Pd₆Zn₂B (Fm3̄m), (111) facet, film 13.7 angstroms in thickness by PBEsol → computed band gap E_g 0.00 eV
silicon monotelluride (SiTe) (Cmc2₁), 2D form, 2-layer by HISS+SOC → computed band gap E_g 1.35 eV; vs observed: bulk SiTe (amorphous): optical gap = 1.24 eV (mobility edge to mobility edge transition, pump-probe reflectivity)
ordered InP₀.₅Sb₀.₅, slab model of the (110) surface, ~9 Å thick by HISS → computed band gap E_g 1.76 eV
Hf₅Ru₆Sn (Immm), (001) facet, film 6.8 angstroms in thickness by r2SCAN+SOC → computed band gap E_g 0.00 eV
Sr₂HfS₄ (Pbam), (100) facet, film 10.9 angstroms in thickness by HSE06 → computed band gap E_g 2.35 eV
LaIrAl (Pnma), (010) facet, film 8.5 angstroms in thickness by r2SCAN+SOC → computed band gap E_g 0.00 eV
CrTiHfN₃ (P3m1), (112̄0) facet, film 9.2 angstroms in thickness by PBEsol (remark: not the ground state) → computed band gap E_g 0.00 eV
Co₂AgCu₂Al₅ (Cm), (010) facet, film 8.0 angstroms in thickness by HSE06 → computed band gap E_g 0.00 eV
CaY2Pd (P4/mmm), (110) surface, 10.0 Å film by TM → computed band gap E_g 0.00 eV
CdSnAt₄ (P2₁/m) by HSE06 → computed band gap E_g 1.58 eV
Pb₄SnSeTe₄ (I4mm) by HSE06 → computed band gap E_g 0.61 eV
Cu₂GeSeTe₂ (Imm2), (100) facet, film 8.5 angstroms in thickness by HSE06 → computed band gap E_g 0.00 eV
TiIrZn₂ (F4̄3m), (110) facet, film 6.5 angstroms in thickness by PBEsol+DMFT → computed band gap E_g 0.00 eV
Rb₃HCl₂, slab model of the (112̄0) surface, roughly 9 Å in thickness, a {110} face of the cubic parent, outermost rubidium substituted with cesium by HSEsol → computed band gap E_g 3.60 eV
Na2Tl3Br5, (100) film, about 13 Å thick (on the ordered crystal's own axes), with In for the outermost Tl by HSE12+SOC → computed band gap E_g 3.39 eV
AgPb₂ClBr₄ (C2/m), (100) facet, film 5.9 angstroms in thickness by HSE06 → computed band gap E_g 3.05 eV
zinc monoxide (ZnO) (Pbca), (001) facet, film 8.4 angstroms in thickness by vdW-DF2 → computed band gap E_g 1.20 eV; vs observed: bulk ZnO (wurtzite, P63mc): band gap = 3.4 eV (300 K)
YPd₂Au₈, slab model of the (100) surface, approximately 7 Å thick, indexed in the ordered unit cell, with Cu on the outermost Au sites by HISS → computed band gap E_g 0.00 eV
Ba2P (Fd-3m), (110) surface, 11.6 Å film by MS-PBEl → computed band gap E_g 0.00 eV
Ni₂CuAl₂ (P3m1), (112̄0) facet, film 5.9 angstroms in thickness by HSE06 → computed band gap E_g 0.00 eV
Nb₆NiCu (I4/mmm), (100) facet, film 9.3 angstroms in thickness by PBEsol → computed band gap E_g 0.00 eV
Y2Co2Zn (Immm), (100) surface, 8.1 Å film by HSE06 → computed band gap E_g 0.00 eV
FrCdI₃ (C2/m) by MS1 → computed band gap E_g 3.38 eV
ZrAuGa (P6₃mc), (112̄0) facet, film 8.7 angstroms in thickness by HSE03 → computed band gap E_g 0.00 eV
MgYAl (P-62m) by HSE06 → computed band gap E_g 0.00 eV
MoCo₂Pt (I4̄m2) by HSE06 → computed band gap E_g 0.00 eV
La₅SiTe₄ (I4/m), (001) facet, film 12.7 angstroms in thickness by HSE06 → computed band gap E_g 0.00 eV
MgYPt₂, slab model of the (110) surface, around 7 angstroms thick, outermost magnesium swapped out for aluminum by LDA (VWN) → computed band gap E_g 0.00 eV
MgGa5O8 (F-43m) by AM05 → computed band gap E_g 0.00 eV
CoSeBr (Pmmn) by LDA → computed band gap E_g 0.00 eV
SrCa2Te3 (Immm), (010) surface, 9.6 Å film by HSE03 → computed band gap E_g 2.44 eV
9R elemental lithium (R3̄m) by BLYP → computed band gap E_g 0.00 eV; vs observed: band gap = 0 eV (a metal, no gap)